Calculated properties

At the DFT (PBEsol) level, La3SnN (Imm2) shows an isotropic aggregate VP of 3.457 km s⁻¹, a polycrystalline transverse sound velocity of 1.708 km s⁻¹ and a Debye temperature (elastic) of 189.4 K.

According to PBEsol on HSE06 bands + spin-orbit coupling, Sc2O2Se (P-3m1) has a 300 K ab-plane hole mobility μh of 90.91 cm2/V·s, a 300 K hole mobility along the crystallographic c axis of 11.49 cm2/V·s, a hole mobility along the stress direction at 300 K of 11.49 cm2/V·s and an average μh normal to the stress axis at 300 K of 90.91 cm2/V·s.

At the r2SCAN meta-GGA level, cadmium hafnate (CdHfO₃) (No. 148) (constrained to the MgHfO₃ lattice) (remark: without LO-TO splitting) shows an ω_max(Γ) of 762 cm⁻¹.

At the rVV10 level, Nb₂WTiSi₄ (No. 25) shows a density of states within about 0.2 eV of the Fermi energy of 0.496 states/eV per atom.

At the DFT (PBEsol) level, Sc₂InYN₄ (No. 65) shows a Debye temperature (elastic) of 642.7 K.

Experimentally, unstrained BeO (P63mc) has a band gap of 10.4 eV. At the r2SCAN+D3(BJ) level, BeO (P42/mnm) (+4.5% uniaxial strain along [100], other dimensions held) shows a theoretical smallest direct gap of 7.810 eV.

According to r2SCAN meta-GGA, W₄Rh (No. 87) has a (ρλ)_c of 7.292 10⁻¹⁶ Ω m².

At the DFT (PBEsol) level, Sn₂GePb₅ (No. 6) (ε_biax = +3% in the (001) plane) shows a volume per atom of 39 A^3/atom.

At the r2SCAN meta-GGA level, MgZnAl (Cmcm) shows a crystallographic density Dx of 3.624 g/cm³, a mean distance to the closest neighbouring atom of 2.684 Å, an a of 4.102 Å, a cell length b of 9.675 Å, a lattice constant c of 5.388 Å and an average distance from the Zn site to its 11 nearest neighbors of 2.849 Å.

At the r2SCAN+D3(BJ) level, gallium(II) sulfide (GaS) (No. 166) shows a lowest ω_opt(Γ) (< 0 if imaginary) of 75.91 cm⁻¹.

At the DFT (PBEsol) level, Pd₂AuSn₂ (No. 156) (P = 3 GPa) shows a lowest ω_opt(Γ) (< 0 if imaginary) of 57.87 cm⁻¹.

According to optB88-vdW, Li₄HfS₄ (No. 121) has a volume per atom of 22 A^3/atom.

According to optB88-vdW, In₃Au₆BiSb₂ (No. 1) has a density of states within about 0.4 eV of the Fermi energy of 0.383 states/eV per atom.

In the lab, unstrained GaSe (R3m) shows a band gap of 2.0 eV. At the r2SCAN meta-GGA level, 3R-gallium selenide (under uniaxial strain of +2% in the [11̄00] direction, other dimensions fixed) shows a theoretical electronic band gap of 1.3 eV.

At the GLLB-SC level, SrZn₂P₂ (No. 164) (remark: doubtful) shows an electron band mass of 0.22 m0.

At the DFT (PBEsol) level, CoPt₂Al₄ (No. 166) (ε_biax = +2.4% in the (0001) plane) shows a lowest ω_opt(Γ) (< 0 if imaginary) of 70.05 cm⁻¹.